Calculated properties

LaYO3 (P3m1), +2.4% uniaxial strain along [1-100]
functional: GGA-PBE
mean atomic volume: 15.3 Å³/atom

GeSb2Se4 (No. 119)
functional: PET-OMAD-S (machine-learned potential)
remark: without LO-TO splitting
top zone-centre optical mode: 148 cm^-1

B3 AlSb, (111) biaxial strain, ε_∥ = +4.5%, ε_⊥ = 0
functional: GGA-PBE
strain energy: 42.01 meV/atom
half-trace of the in-plane stress tensor (compression negative): 4.428 GPa

La2K2Si3O10 (No. 139)
functional: GGA-PBEsol
electron effective mass m*: 0.47 m₀

ZrTi3O8 (C222), +3% uniaxial strain along [001], other dimensions held
functional: PET-OMat-S (machine-learned potential)
strain energy: 9.231 meV/atom
uniaxial stress (tension positive): 7.768 GPa

ordered In0.75Ga0.25Se (No. 65)
functional: GGA-PBE
density of states N(E) averaged over approximately E_F ± 0.2 eV: 0.387 states/eV per atom

Al3ScZn2O8 (No. 8)
functional: SevenNet-l3i5 (machine-learned potential)
bulk modulus B: 181 GPa

NaLiCl2 (P4/mmm), -4.5% biaxial strain in the (001) plane, other dimensions held
functional: B3LYP
computed minimum direct band gap: 7.613 eV

tetragonal SrC2 (No. 139), uniaxial [110] strain of +1.5%
functional: GGA-PBEsol
strain energy: 1.149 meV/atom
uniaxial stress (tension positive): 1.280 GPa

VTiHfN3 (No. 5)
functional: GGA-PBE
density of states N(E) averaged over approximately E_F ± 0.4 eV: 0.516 states/eV per atom
spin polarization near the Fermi level: 15.60 %
largest on-site spin moment: 1.114 μB

CdY2Se4 (No. 156), P3m1-ordered, unlike-pair fraction 75%
functional: MACE-MPA-0+D3(BJ) (machine-learned potential)
mean atomic volume: 33.0 Å³/atom

Al2Pt (No. 140)
functional: r²SCAN
mean atomic volume: 16.1 Å³/atom
expt.: Al2Pt (Fm-3m): volume 17.20 Å³/atom (diffraction)

Ni4CoNb3Si4 (No. 6)
functional: PET-OMat-S (machine-learned potential)
isotropic shear modulus μ (Hill approximation): 85.08 GPa
Young's modulus (Voigt–Reuss–Hill average): 222.9 GPa
ν_H: 0.310
polycrystalline longitudinal sound velocity: 6.529 km s⁻¹
transverse elastic wave velocity in the polycrystal: 3.426 km s⁻¹
θ_D from elastic constants: 484.3 K

ordered NiGe0.5Si0.5 (No. 6)
functional: PET-OMat-S (machine-learned potential)
formation energy: -0.32 eV atom⁻¹

SnPbBr4 (P2/m), +5.4% shear strain between [010] and [001]
functional: rev-vdW-DF2
remark: doubtful
hole effective mass (harmonic mean over directions): 0.930 m₀

Pd2SbHg (No. 225)
functional: GGA-PBEsol
remark: doubtful
average band velocity magnitude at E_F: 7.775 10⁵ m/s

Cr2MoN3 (Immm)
functional: GGA-PBE
mean atomic volume: 9.3 Å³/atom

Zn3CdS3Se (No. 160), ε_biax = +1% in the (0001) plane
functional: Stillinger-Weber (force field)
mean atomic volume: 22.1 Å³/atom

AlGaInSb3 (No. 156), uniaxial [1-100] strain of +1.5%
functional: GGA-PBEsol
mean atomic volume: 31.0 Å³/atom

Ga6In2Te3Se5 (No. 156), [1-100], [0001] shear strain component = +1.2%
functional: r²SCAN+D3(BJ)
strain energy: 0.115 meV/atom
τ_shear: 0.104 GPa

HgIr3N (No. 221)
functional: PET-OMat-S (machine-learned potential)
bulk modulus B: 233 GPa

TaWS2Se2 (No. 156)
functional: PBE+D3(BJ)
Fermi-level density of states: 0.486 states/eV per atom

ordered Ge1.5Si1.5N4 (No. 146)
functional: revPBE+D3(BJ)
remark: doubtful
hole effective mass (harmonic mean over directions): 1.514 m₀

PdCo (No. 123), AFM, alternating (110) planes
functional: GGA-PBEsol
remark: doubtful: it includes the strain energy of another functional's geometry
ΔE vs. the FM-initialized calculation: 297.2 meV per Co atom